First-principles data

crystal & symmetry & theory & result & experiment \\
\hline
ordered LiTa$_{0.5}$Nb$_{0.5}$O$_3$ & R3 & PBEsol & a-axis length 5.201 Å; unit cell dimension c 14.19 Å; mass density 5.753 g/cm3; average nearest-neighbor distance 1.948 Å & - \\
Nb$_2$O$_5$ & Cmmm & PBEsol & theoretical E$_g$^dir 2.182 eV & Nb2O5 (orthorhombic T-phase, Pbam): band gap = 3.42 eV (powder, UV-vis spectroscopy) \\
rock-salt BaS & Fm$\bar{3}$m & HSEsol & theoretical band gap E$_g$ 2.97 eV & band gap = 3.78 eV \\
Zr$_3$Si$_3$N$_8$ & R3 & PBEsol & hole conductivity effective mass (directional harmonic mean) 1.473 m0 & - \\